C40 CrSi2 (P6222, No. 180), under 5 GPa pressure | GGA-PBEsol | V/N: 11.3 Å^3/atom; vs experiment: CrSi2 (P6422) at ambient pressure: volume = 12.02 Å³/atom (diffraction)
SnSi2Ge3 (P3m1, No. 156) | r²SCAN | V/N: 23.7 Å^3/atom